BeZnSi2P4 (space group I-4) was studied in r2SCAN+rVV10, where its energy of formation equals -0.41 eV per atom. Ta3Sc4C7 (space group P2/m, #10) (spin-restricted) was studied in r2SCAN meta-GGA, where its volume equals 12.1 Å³ per atom. ZnSrO2 (space group P3_121, #152) was studied in r2SCAN meta-GGA, where its net moment equals 0.00 μB per atom. Within r2SCAN meta-GGA, NiYSi (space group Pnma, #62) is found to have a density of 5.73 g/cm³, an energy above competing phases of 9 meV/atom, a cohesive energy of 5.31 eV/atom and a states at Fermi level of 0.55 per eV per atom. TaNF2 (space group P6_3/mmc, #194) was studied in r2SCAN+rVV10, where its volume equals 15.0 Å³ per atom. Within HSE06 hybrid DFT, Ca2As (space group I4/mmm) is found to have a calculated band gap of 0.41 eV. Within r2SCAN meta-GGA, RuMg2La (space group Cmcm, #63) is found to have a net moment of 0.00 μB per atom. ReW2CsTe3 (space group P2_1/m, #11) was studied in r2SCAN+rVV10, where its shear modulus equals 19 GPa and its Young's modulus equals 47 GPa. Al3Na4HSi3O12 (space group P-43n, #218) was studied in r2SCAN meta-GGA, where its net moment equals 0.00 μB per atom. Within r2SCAN+U, hexagonal FeBaO3 (remark: the magnetic order is undecided) is found to have a net moment of 0.00 μB per atom. Experimentally, FeBaO3 (cubic perovskite, Pm-3m) has a saturation moment per atom of 0.7 μB (powder, in a saturating field, magnetisation). Within r2SCAN meta-GGA, InSc2S4 (space group Fd-3m, #227) is found to have a shear modulus of 21 GPa and a Young's modulus of 57 GPa. Within r2SCAN meta-GGA, Ga2Ta3Si4 (space group Fddd, #70) is found to have a bulk modulus of 182 GPa.